Calculated properties

Zr$_{8}$C$_{4}$O (P$\bar{4}$m2), +0.5% biaxial strain in the (001) plane
functional: DFT-LDA
DOS within ~0.4 eV of E$_{F}$: 0.561 states/eV per atom

Ti$_{6}$Ge$_{2}$Pt (P$\bar{6}$2m), on the lattice of Ti6Ge2Si
functional: PET-MAD-S 1.6 (machine-learned potential)
shear modulus (VRH average): 55.74 GPa
isotropic Young's modulus in the Voigt–Reuss–Hill (VRH) scheme: 147.7 GPa
elastic stiffness coefficient c$_{11}$: 239.5 GPa
elastic stiffness coefficient c$_{12}$: 123.7 GPa
elastic stiffness coefficient c$_{13}$: 117.5 GPa
elastic stiffness coefficient c$_{33}$: 138.7 GPa

SrMgGa$_{4}$ (P$\bar{6}$m2)
functional: vdW-DF-cx
formation energy from the elements: -0.4 eV atom⁻¹

YLuSb (P4/nmm), on the lattice of YScSb
functional: r²SCAN
bulk modulus B$_{0}$: 88 GPa

As (R-3m)
functional: SG4
calculated energy band gap: 1.3 eV
experiment: As (amorphous): band gap = 1.18 eV (300 K)

GaN (R3m), on the lattice of AlN
functional: r²SCAN
mean NN distance: 1.890 angstrom
average Ga-site bond length (4 nearest neighbors): 1.891 angstrom

In7GaP2As6 (Pmm2)
functional: AM05
calculated energy band gap: 0.0 eV

C$_{6}$FI$_{2}$N$_{3}$O$_{6}$ (C2), at 0.5 GPa
functional: HSE06+D3
a: 10.70 angstrom
unit-cell edge length b: 8.633 angstrom
lattice parameter c: 6.312 angstrom
D$_{calc}$: 2.777 g/cm^3
mean NN distance: 1.372 angstrom
shortest center-to-vertex distance in the C coordination polyhedron: 1.312 angstrom

Na2HgSnCl6 (R3)
functional: GGA-PBEsol
bulk modulus B$_{0}$: 28 GPa

C$_{6}$H$_{9}$N$_{5}$Pd (P$\bar{1}$), at 2 GPa
functional: r²SCAN+D3(BJ)
a: 6.356 angstrom
unit-cell edge length b: 7.061 angstrom
lattice parameter c: 8.586 angstrom
D$_{calc}$: 2.325 g/cm^3
mean NN distance: 1.142 angstrom
shortest center-to-vertex distance in the H coordination polyhedron: 1.016 angstrom
experiment: C6H9N5Pd (P-1): a = 6.906, b = 7.371, c = 8.784 Å (150 K, X-ray diffraction, on the paper's own axes)

AlBNP (C2/m), at 5 GPa
functional: mBJ
electron effective mass: 0.61 m_0

Sr$_{2}$ZrHfO$_{6}$ (Fm$\bar{3}$m)
functional: LDA+U
remark: doubtful
harmonic mean of the directional hole effective masses: 1.199 m_0